Simulation summary

## rhombohedral Ca1 O3 Sn1 in R$\bar{3}$
DFT-HSE06 results
calculated band gap: 4.80 eV
measured: band gap = 4.4 eV (powder, optical absorption)